crystal	symmetry	system	experiment	method	result
C12H16CdN2S8	C2/m	-0.8% biaxial strain in the (010) plane	-	HSE06+D3(BJ)	calculated band gap 2.37 eV
Sr4PbTe5	I4/mmm	-	-	PBEsol	CBM effective mass 0.17 m0
PbSnO3	R-3	under an applied pressure of 10 GPa	PbSnO3 (Fd-3m) at ambient pressure: band gap = 2.8 eV (powder, UV-vis diffuse reflectance)	HSE06	calculated direct gap E_g,dir 3.888 eV; hole eff. mass (directional harmonic avg.) 1.091 m0
Ga3Al5N7As	P3m1	-	-	PBEsol	D(E) averaged from about 0.4 eV below to about 0.4 eV above E_F 0.086 states/eV per atom
scheelite-type BaWO4	-	uniaxial [001] strain of -2.4%	-	HSE06	calculated direct gap E_g,dir 6.348 eV; strain energy 2.067 meV/atom; axial stress under uniaxial loading (tensile positive) -1.452 GPa
La4PdAg3	Pmm2	-	-	r2SCAN	D(E) averaged from about 0.2 eV below to about 0.2 eV above E_F 0.895 states/eV per atom
Te3As4	R-3m	-	-	r²SCAN+D3(BJ)	lattice constant a 3.986 angstrom; lattice parameter c 38.98 angstrom; crystal density 6.339 g/cm³; mean nearest-neighbour (NN) spacing 2.772 angstrom; minimum first-shell coordination distance d_min of As 2.604 angstrom; longest As bond length in the first coordination shell 2.966 angstrom
Pb2Bi2S3Po2	P-3m1	-	-	LDA	E_f -0.40 eV per atom
Sr3Ga	P4/mmm	-	-	MS-B86bl	E_f -0.16 eV per atom
Rb2K2ZnBi2	R-3m	-	-	PBEsol	V/N 45.3 Å³/atom
Al8Sb7As	Fmm2	-	-	PBEsol	aggregate compressional wave velocity V_P 4.782 km/s; transverse sound velocity v_t of the polycrystalline aggregate 2.673 km/s; elastic-constant Debye temperature T_D 290.1 K
Ag3P11	Cm	ε_biax = -4.5% in the (001) plane	-	r2SCAN	longest Ag bond length in the first coordination shell 2.557 angstrom; lattice strain Δd/d_0 of the (001) planes 4.096 %
RaNiCl6	R-3m	-	-	BEEF-vdW	V/N 27.4 Å³/atom
ordered Mg0.6Hg0.4Se0.2Te0.8	R3m	-	-	HSE06	calculated direct gap E_g,dir 1.190 eV
CaSnCl4	C2/m	-	-	LDA	CBM effective mass 0.83 m0
C8H9N3O2Se2	P-1	-	-	rVV10	E_f -0.04 eV per atom
ordered Sr0.5Ca0.5S2	C2/m	-	-	MACE-MPA-0 (machine-learned potential)	E_f -1.33 eV per atom
CO2-III	-	uniaxial [100] strain of -1.2%	-	DD-r²SCANH	calculated band gap 11.87 eV
MnPt4CoNi3	Imm2	+1% biaxial strain in the (001) plane	-	PBEsol	D(E) averaged from about 0.2 eV below to about 0.2 eV above E_F 1.077 states/eV per atom; spin polarization near the Fermi level -35.03 %; largest local magnetic moment (spin contribution) 3.254 μ_B; strain energy 3.198 meV/atom; mean in-plane stress (negative in compression) 3.928 GPa
SiSSe	Ima2	-	-	optB88-vdW	CBM effective mass 0.79 m0
Pb3MgS4	P4/mmm	ε_biax = +2% in the (001) plane	-	SCAN	CBM effective mass 0.18 m0
SrCaAs4	C2/m	-	-	HSE06	calculated band gap 0.00 eV
Zn3P2O8	P-1	uniaxial [010] strain of -0.75%	-	HSE06	calculated band gap 5.26 eV
AgAsF4	Pmn21	-	-	PBE0@PBE	calculated band gap 4.89 eV